Formula & Symmetry & Theory & Bulk modulus K [GPa] & measured \\
\hline
F2 Sr2 Zn1 & I4/mmm & r2SCAN meta-GGA & 37 & - \\
As4 Si1 Sn1 Zn2 & I-4 & r2SCAN meta-GGA & 69 & - \\
As1 Pd1 Se1 & Pbcn & r2SCAN+rVV10 & 61 & - \\
Tm2O3 & R-3c & r2SCAN meta-GGA & 166 & Tm2O3 (cubic C-type, Ia-3): bulk modulus = 149 GPa (powder, high-pressure XRD) \\